Calculated properties

When the aluminum selenide Al₂Se₅ (#87) (-1% uniaxial strain parallel to [100]) is calculated with SOGGA11-X, the calculated VBM–CBM gap is 3.90 eV. When sodium lanthanum titanate (NaLaTi₂O₆) (#146) is calculated with SevenNet-l3i5 (machine-learned potential), the formation energy from the elements is -3.03 eV atom⁻¹. When Ga₂Hf₃InIr₃Mg₃ (#44) is calculated with DFT (PBEsol), the VRH shear modulus G is 53.14 GPa, the E_VRH is 142.8 GPa, the maximum zone-centre phonon frequency ω_max of the modelled cell is 327.3 cm⁻¹, the mixing enthalpy with respect to F-43m MgHfIrIn and F-43m MgHfIrGa is 3.521 meV per atom, the Poisson's ratio (Hill) is 0.343 and the longitudinal acoustic velocity (polycrystalline average) is 4.292 km s⁻¹. We ran DFT (r2SCAN) on NiAs-type magnesium selenide and found that its average ε∞ is 5.818, its directionally averaged long-wavelength refractive index is 2.412 and its birefringence (ne − no) is -0.003. Measurements on MgSe (rock salt, Fm-3m) find a refractive index of 2.44 (at 589 nm). Measurements on MgSe (rock-salt, Fm-3m) find an electronic permittivity of 5.95. When PtNi2Ga (I-4m2) is calculated with r2SCAN+rVV10 (remark: doubtful: it includes the strain energy of another functional's geometry), the formation energy from the elements is -0.38 eV atom⁻¹. We ran DFT (r2SCAN) on magnesium silicide (Mg₂Si) (#189) and found that its formation energy from the elements is -0.11 eV atom⁻¹. In the lab, Mg2Si (Fm-3m) shows a formation enthalpy of -67 kJ/mol. When B₂Ba₅O₆P₂Sr (#187) is calculated with hybrid DFT (HSE06) (remark: doubtful: it includes the strain energy of another functional's geometry), the mixing enthalpy with respect to P63/mmc Sr₃BPO₃ and P63/mmc Ba₃BPO₃ is -0.944 meV per atom. We ran DFT (PBEsol) on ordered K₀.₇₅Rb₀.₂₅F₂ (#71) and found that its formation energy from the elements is -1.71 eV atom⁻¹. When intermetallic Zr₃Pt₂LiZn₃ (#189) is calculated with PET-OMAD-S (machine-learned potential), the volume per atom is 16.8 A^3/atom. We ran MS1 on Ag₂Li₂SSe (#6) and found that its volume per atom is 18.8 A^3/atom. When Ag4Al (Immm) is calculated with DFT (PBEsol), the Debye temperature from elastic constants is 247.5 K. We ran PET-OMAD-S (machine-learned potential) on PtCu3 (Pm-3m) (+2% uniaxial strain along [110]) (remark: without LO-TO splitting) and found that its highest optical phonon frequency at Γ is 234 cm⁻¹. When intermetallic HfSn₂ (#63) (-0.75% biaxial strain parallel to (001)) is calculated with DFT (PBEsol) (remark: without LO-TO splitting), the highest optical phonon frequency at Γ is 178 cm⁻¹. We ran optB86b-vdW on PdV2O6 (C2/m) (remark: doubtful: it includes the strain energy of another functional's geometry) and found that its formation energy from the elements is -2.03 eV atom⁻¹. When the niobium molybdenum silicide Nb₂Mo₃Si (#65) is calculated with HISS, the average DOS within approximately ±0.4 eV of the Fermi level is 0.469 states/eV per atom, the maximum zone-centre phonon frequency ω_max of the modelled cell is 338.0 cm⁻¹ and the mixing enthalpy with respect to Cmmm Nb₅Si and Cmmm Mo₅Si is -54.58 meV per atom. We ran DFT-LDA on GaAlSeS (P3m1) and found that its maximum zone-centre phonon frequency ω_max of the modelled cell is 440.3 cm⁻¹. When intermetallic NbNiSn (#216) (P = 4.5 GPa) is calculated with HSE12s, the volume per atom is 17.0 A^3/atom. We ran GW (G0W0@r2SCAN) on BaO₃Sb (#148) and found that its calculated VBM–CBM gap is 1.68 eV. Experimentally, BaO3Sb (breathing-distorted cubic perovskite, Fm-3m) has a smallest direct gap of 2.54 eV (powder, 300 K, diffuse reflectance spectroscopy). We ran DFT (r2SCAN) on intermetallic Ti₂CoAl₃ (#166) (P = 2 GPa) (remark: without LO-TO splitting) and found that its highest optical phonon frequency at Γ is 561 cm⁻¹. We ran DFT (r2SCAN) on TiMoSSe3 (P3m1) (+1.6% biaxial strain in the (0001) plane) and found that its average DOS within approximately ±0.2 eV of the Fermi level is 0.364 states/eV per atom. We ran HISS on BiGa₃InP₃ (#160) and found that its average DOS within approximately ±0.2 eV of the Fermi level is 0.020 states/eV per atom. When intermetallic Sc₃Pd₂Ni (#123) (-3% uniaxial strain parallel to [110]) is calculated with DFT-LDA (remark: doubtful), the strain energy is 5.742 meV per atom. When WO3 (P21/c) (+2.4% shear strain between [001] and [010]) is calculated with M06-SX, the calculated direct band gap is 3.743 eV. Experimentally, unstrained WO3 (monoclinic, P21/c) has a band gap of 2.8 eV. We ran hybrid DFT (HSE06) on double perovskite strontium aluminum niobate (remark: without LO-TO splitting) and found that its highest optical phonon frequency at Γ is 862 cm⁻¹.